Computed values

Crystal & Symmetry & Case & Theory & Remark & Result & measured \\
\hline
Zn5CdO6 (zinc cadmium oxide) & R32 & - & GW (G₀W₀@PBEsol) & - & calculated band-gap energy 1.87 eV & - \\
CsGaSe2 (cesium gallium selenide) & C2/c & - & GW (G₀W₀@HSE06) & - & calculated band-gap energy 4.41 eV & - \\
PdAuIn2 & P-3m1 & -1.5% biaxial strain in the (0001) plane & PBEsol+DMFT & - & calculated band-gap energy 0.00 eV & - \\
MgCd2BeSSe3 & Pm & - & r2SCAN & without LO-TO splitting & highest optical phonon frequency at Γ 437 cm-1 & - \\
MgRh2AgB & P4/mmm & - & SevenNet-l3i5 (machine-learned potential) & - & average volume per atom 14.7 Å3/atom & - \\
VNbP2 (vanadium niobium phosphide) & Pmc21 & - & N12 & - & DOS within ~0.2 eV of E_F 0.388 states/eV per atom & - \\
intermetallic BaCa4Cd & P4/mmm & - & AM05 & - & DOS within ~0.2 eV of E_F 1.067 states/eV per atom; polycrystalline shear modulus in the Voigt-Reuss-Hill approximation 10.18 GPa; E_VRH 26.87 GPa; polycrystalline shear wave velocity 1.829 km/s; θ_D^el 182.5 K & - \\
Na2Ba2BiSb & P-4m2 & - & r2SCAN+D3(BJ)-ATM & - & average volume per atom 41.6 Å3/atom & - \\
CaThF6 (calcium thorium fluoride) & Fm-3m & - & r2SCAN+D3(BJ) & - & formation energy from the elements -4.26 eV atom⁻¹ & - \\
Hf2TiTe6 (hafnium titanium telluride) & P-3m1 & -1% biaxial strain in the (0001) plane & vdW-DF2 & - & DOS within ~0.2 eV of E_F 0.365 states/eV per atom & - \\
BrCl4IRb2Se & I4mm & +2.25% shear strain between [100] and [001] & r2SCAN & - & minimum first-shell distance around Se 2.422 Å; maximum distance from Se to its first-shell neighbors 2.760 Å & - \\
intermetallic MgRh5 & R32 & +2.4% biaxial strain in the (0001) plane & vdW-DF-cx & - & DOS within ~0.2 eV of E_F 1.482 states/eV per atom; strain energy 18.80 meV atom⁻¹; average in-plane stress (σ_xx + σ_yy)/2 (tensile > 0) 8.424 GPa & - \\
Sr2CuInO3S & P4/nmm & +1.6% biaxial strain in the (001) plane & r2SCAN & - & average volume per atom 16.5 Å3/atom & - \\
NiCuAs (nickel copper arsenide) & P4/nmm & - & PBEsol & - & DOS within ~0.2 eV of E_F 0.657 states/eV per atom; direction-averaged Drude plasma frequency 5.415 eV; bare in-plane plasma frequency ω_p,ab 5.486 eV; Drude ħω_p (c-axis component) 5.270 eV; direction-averaged ρλ 8.308 10⁻¹⁶ Ω m²; product of resistivity and electron mean free path in the ab plane 7.942 10⁻¹⁶ Ω m² & - \\
intermetallic TiCu2Ga & P4/mmm & - & LDA & without LO-TO splitting & highest optical phonon frequency at Γ 290 cm-1 & - \\
C3Si2Ta & P3m1 & +2% uniaxial strain along [0001] & HSEsol & - & calculated band-gap energy 0.00 eV & - \\
Sc2Au2CdCu & I4/mmm & - & PBEsol & - & DOS within ~0.4 eV of E_F 0.325 states/eV per atom; polycrystalline shear modulus in the Voigt-Reuss-Hill approximation 45.62 GPa; E_VRH 121.1 GPa; elastic stiffness constant C11 219.2 GPa; elastic stiffness constant C12 39.68 GPa; elastic stiffness constant C13 80.15 GPa & - \\
intermetallic Sc2ZrZn6 & P6/mmm & - & MS-PBEl & - & DOS within ~0.2 eV of E_F 0.717 states/eV per atom & - \\
PdAgN2 (palladium silver nitride) & P63/mmc & - & PBEsol & - & calculated band-gap energy 0.00 eV & - \\
Cs2SrS2O8 & R-3m & - & r2SCAN & - & mass density 4.180 g cm⁻³; mean distance to the closest neighbouring atom 1.792 Å; lattice constant a 5.671 Å; cell length c 23.34 Å; average Sr-site bond length (6 nearest neighbors) 2.635 Å & - \\
LaTlS2 (lanthanum thallium sulfide) & R-3m & - & TPSS & - & hole effective mass (harmonic mean over directions) 0.425 m_0 & - \\
CuInGeS4 & I-4 & on the lattice of CuInSiS4 & PBEsol & - & lowest optical-branch frequency at the BZ center (negative for an imaginary mode) 84.58 cm-1 & - \\
BiYF6 (bismuth yttrium fluoride) & Fm-3m & - & SevenNet-l3i5 (machine-learned potential) & - & polycrystalline shear modulus in the Voigt-Reuss-Hill approximation 26.69 GPa; E_VRH 69.96 GPa; ν_H 0.311 & - \\
W2GaC (tungsten gallium carbide) & R3m & +1.2% biaxial strain in the (0001) plane & vdW-DF-cx & - & calculated band-gap energy 0.00 eV & - \\
intermetallic InGa5Bi6 & P3m1 & -2% biaxial strain in the (0001) plane & r2SCAN & - & average in-plane stress (σ_xx + σ_yy)/2 (tensile > 0) -1.709 GPa & - \\
Ag2InSnSb2 & R3m & - & PBEsol & - & mass density 7.676 g cm⁻³; mean distance to the closest neighbouring atom 2.845 Å; lattice constant a 4.856 Å; cell length c 22.01 Å; average Ag-site bond length (8 nearest neighbors) 2.904 Å & - \\
PbHfO3 (lead hafnium oxide) & R3m & - & HSE06 & - & calculated minimum direct band gap 4.181 eV & PbHfO3 (perovskite, Pbam): band gap 3.4 eV (optical measurement) \\
PtSSe7Zr3 & P3m1 & - & LDA & - & average volume per atom 22.0 Å3/atom & - \\
InAlSe2 & P-1 & - & PBEsol & - & bulk modulus 22 GPa & - \\
RbAg2Cl3 (rubidium silver chloride) & Immm & - & r2SCAN & - & average volume per atom 26.7 Å3/atom & - \\
Y2ScAlN4 (yttrium scandium aluminum nitride) & Pmmm & - & vdW-DF3-opt1 & doubtful: it includes the strain energy of another functional's geometry & formation energy from the elements -1.66 eV atom⁻¹ & - \\
intermetallic La2AgIn3 & P3m1 & - & PET-OMAD-S (machine-learned potential) & - & elastic stiffness constant C44 36.39 GPa; ν_H 0.281; polycrystalline P-wave velocity 3.525 km/s; polycrystalline shear wave velocity 1.946 km/s; θ_D^el 216.6 K & - \\